Computed values

compound, symmetry, system, functional, remark, result, experimental value
K3P, P63/mmc, -, HSE06 hybrid DFT, -, theoretical smallest valence-to-conduction band gap at the same k-point 1.037 eV, -
RuPt, P4/mmm, lattice parameters set to FeRu values, GGA-PBE, -, theoretical energy gap 0.0 eV, -
calomel (mercury monochloride), -, (100) in-plane biaxial strain of +1%, r²SCAN+D3(BJ), -, energy relative to the unstrained structure 0.571 meV/atom; mean in-plane stress σ∥ (positive = tensile) 0.355 GPa, -
yttrium oxyselenide (Y2O2Se), I4/mmm, -, GGA-PBEsol, -, heat of formation -3.2 eV/atom, -
In3AlAs2Bi2, Cm, lattice parameters set to Ga3AlAs2Bi2 values, GGA-PBE, -, average nearest-neighbour interatomic distance 2.543 angstrom; average distance from the In site to its 4 nearest neighbors 2.686 angstrom, -
In3P2As, P3m1, -, GW (G₀W₀@PBE), -, theoretical smallest valence-to-conduction band gap at the same k-point 0.601 eV, -
Zr4In2BO, P-3m1, -, PET-OMat-S (machine-learned potential), -, V/N 19 A^3/atom, -
rutile niobium(IV) oxide, -, -, GGA-PBE, -, crystallographic density Dx 5.782 g/cc; average nearest-neighbour interatomic distance 2.030 angstrom; cell length a 4.958 angstrom; lattice parameter c 2.919 angstrom; average distance from the Nb site to its 6 nearest neighbors 2.060 angstrom, "density 5.9 g/cm³ (rutile type), a = 4.82, c = 2.98 Å (C4 (rutile type))"
CaSnMoO6, P312, -, SevenNet-0 (machine-learned potential), without LO-TO splitting, highest optical phonon frequency at Γ 703 1/cm, -
orthorhombic perovskite barium metatitanate, -, uniaxial strain ∥ [001]: -1.5%, GGA-PBEsol, -, V/N 13 A^3/atom, unstrained BaTiO3 (Amm2): volume 12.87 Å³/atom (diffraction)
pyrite cobalt disulphide, -, FM, GGA-PBEsol, -, electronic DOS in a window of about ±0.4 eV centered on the Fermi energy 0.576 states/eV per atom; near-EF spin polarization 23.21 %; maximum local spin moment 0.705 Bohr magnetons, "CoS2 (Pa-3): ordered moment 0.85 μB (for Co, neutron diffraction)"
TiPt3Si3Ge, Pm, uniaxial strain ∥ [010]: -2%, MACE-MPA-0 (machine-learned potential), -, energy relative to the unstrained structure 1.368 meV/atom; σ_uniaxial (tensile > 0) -1.399 GPa, -
aluminum orthoarsenate (AlAsO4), I-4, uniaxial strain ∥ [001]: -3%, HSE06@PBE, -, theoretical energy gap 6.4 eV, -
rock-salt cadmium(II) selenide, -, -, LAK, -, V/N 24 A^3/atom, CdSe (P63mc): volume 28.05 Å³/atom (diffraction)
MgLa6Al, P4/mmm, -, r²SCAN+D3(BJ)-ATM, -, heat of formation -0.1 eV/atom, -
CoPd3Ni2, Amm2, -, GGA-PBEsol, -, net magnetization 0.7 μB per atom, -
MoSeTe, P-6m2, -, rev-vdW-DF2, -, CBM effective mass 0.71 mₑ, -
Li3AgB4C4, P2/m, -, GGA-PBE, -, theoretical smallest valence-to-conduction band gap at the same k-point 0.770 eV, -
ordered Ta0.5Nb0.5Co3, P4/mmm, -, SevenNet-0 (machine-learned potential), -, compression modulus 225 GPa, -
In5GaAs2P4, P1, -, GGA-PBEsol, -, CBM effective mass 0.04 mₑ, -
Ti3Se2O4, C2, -1.5% biaxial strain in the (001) plane, GGA-PBE, -, energy relative to the unstrained structure 1.550 meV/atom; mean in-plane stress σ∥ (positive = tensile) -0.597 GPa, -
TiMoCoAl, F-43m, -, PET-OMat-S (machine-learned potential), -, lowest Γ-point phonon frequency excluding acoustic modes (imaginary reported as negative) 108.0 1/cm, -
MgPb2S2Se, Imm2, "+1.5% (100) biaxial strain, out-of-plane dimension fixed", optB86b-vdW, doubtful, directional harmonic mean hole mass ⟨1/mh*⟩⁻¹ 0.352 mₑ, -
Li2Ca2SbAs, Pmm2, uniaxial strain ∥ [100]: +1.2%, GGA-PBE, -, electronic DOS in a window of about ±0.2 eV centered on the Fermi energy 0.156 states/eV per atom; energy relative to the unstrained structure 0.482 meV/atom; σ_uniaxial (tensile > 0) 0.778 GPa, -
In2GeSiO7, Cm, "+2% uniaxial strain along [010], other dimensions held", GGA-PBEsol, -, average nearest-neighbour interatomic distance 1.772 angstrom; shortest bond length from Si to its first coordination sphere 1.615 angstrom; maximum first-shell Si–neighbour separation r_max 1.664 angstrom, -
Mg2TiGeO6, R3, +1.6% uniaxial strain along [0001], DFT-LDA, -, theoretical energy gap 3.2 eV, -
CrWN2, P63/mmc, -, GGA-PBE, doubtful, theoretical energy gap 0.0 eV, -
MnNbVO6, R3, -, PBE+U, -, V/N 13 A^3/atom, -
Cu2InAlO4, C2/m, (010) in-plane biaxial strain of +1%, PET-OMat-S (machine-learned potential), -, energy relative to the unstrained structure 2.289 meV/atom; mean in-plane stress σ∥ (positive = tensile) 3.057 GPa, -
ordered Sn0.5Ge0.25Si0.25, P3m1, at 1.5 GPa, PET-OMat-S (machine-learned potential), -, lowest Γ-point phonon frequency excluding acoustic modes (imaginary reported as negative) 36.95 1/cm, -
tetragonal iron disilicide, -, "+1.5% strain along the [100] axis, no transverse cell relaxation", PET-OMat-S (machine-learned potential), -, energy relative to the unstrained structure 2.545 meV/atom; σ_uniaxial (tensile > 0) 4.277 GPa, -
YFe3, R-3m, "+1.5% strain along the [0001] axis, no transverse cell relaxation", r2SCAN meta-GGA, -, electronic DOS in a window of about ±0.4 eV centered on the Fermi energy 0.904 states/eV per atom; near-EF spin polarization -65.88 %; maximum local spin moment 2.726 Bohr magnetons; energy relative to the unstrained structure 2.282 meV/atom; σ_uniaxial (tensile > 0) 3.065 GPa, "unstrained YFe3 (R-3m): ordered moment 1.77 μB (polycrystal, for Fe, 2 K, mean over Fe sites)"